r²SCAN run on BaSr₂IrO₅ [Immm] finished: energy of formation = -2.37 eV/atom
anisotropic Eliashberg theory in r²SCAN run on Y₃As₂Te [C2/m] finished: superconducting temperature by anisotropic Eliashberg theory in r2SCAN = 0.0 K
r²SCAN run on Pd₃Zn₄ [Immm] finished: energy of formation = -0.52 eV/atom
perturbation theory (r²SCAN) run on Tl₂CdSnTe₄ [I4̄2m], temperature: 900, bands: hse06, carriers: holes, doping: 19 finished: electronic permittivity, as AMSET was given it = 11.7
r²SCAN run on ZrMo₂Al₄ [I4/mmm] finished: shear modulus = 90 GPa, Young's modulus = 226 GPa
r²SCAN run on PdSe2 [C2/c] finished: density = 6.98 g/cm³, energy above competing phases = -37 meV/atom, cohesive energy = 3.37 eV/atom; vs measured: PdSe2 (distorted pyrite-type orthorhombic, Pbca): density 6.77 g/cm³
r²SCAN run on rocksalt CaO, temperature: 300, carriers: electrons, doping: 19 finished: calculated band gap of the bands used = 4.20 eV
HSE06 with spin-orbit coupling where it matters, at 300 K run on SrLa₂O₄ [Cmce] finished: density-of-states mass of the holes in HSE06 = 1.64 mₑ
HSE06 run on InGaS₃ [P6₁] finished: calculated least direct gap = 3.22 eV, calculated band gap with spin-orbit coupling = 3.19 eV; vs measured: band gap 2.73 eV (imaging spectroscopic ellipsometry)
r²SCAN+U, with HSE06's ε∞ run on trirutile CoTa₂O₆ finished: static permittivity = 30.6; vs measured: static permittivity 29 (ceramic, at microwave frequency)
HSE06 run on SrSi6N8 [Imm2] finished: calculated least direct gap = 4.86 eV
r²SCAN run on NaInP₂Se₆ [Fdd2] finished: shear modulus = 8 GPa, Young's modulus = 19 GPa
r²SCAN run on LiInGe₂Se₆ (111̄) [Cc] finished: surface energy = 0.21 J/m2
r²SCAN+rVV10, from the Fermi surface run on In3Te4 [R-3m] finished: mean plasma frequency = 3.21 eV
r²SCAN run on ScPt₂In₂ [Pmmn] finished: net moment = 0.00 μB/atom
r²SCAN run on Bi₃ScS₆ [R3̄] finished: net moment = 0.00 μB/atom